Calculated properties

Experiment gives N2 (Pa-3) at ambient pressure a highest zone-centre phonon of 2328 cm⁻¹ (Raman). We ran rev-vdW-DF2 on N in P63/mmc (at 0.5 GPa) (remark: without LO-TO splitting) and found that its highest zone-center phonon is 2344 cm-1.
When Ni₄GeSi in P4/mmm is calculated with GGA-PBEsol (remark: without LO-TO splitting), the highest zone-center phonon is 427 cm-1.